Calculated properties

a Pourbaix diagram (r2SCAN+U, with tabulated energies of ions and oxides) predicts that rhombohedral perovskite LaCoO3 has a worst-case fractional loss of atoms except O and H by dissolution or volatilisation at pH 14 for potentials from 0.6 to 1.5 V of 50 %, a volume of O-bearing solid corrosion products normalised to the parent volume where the parent is least stable in the 0.6 to 1.5 V window at pH 14 of 1.3 and a maximum Pourbaix decomposition energy at pH 14 from 0.6 to 1.5 V of 0.14 eV/atom.
r2SCAN predicts that Rb2ZnPdF6 (Fm-3m) has a total magnetic moment per atom of 0.00 Bohr magnetons per atom.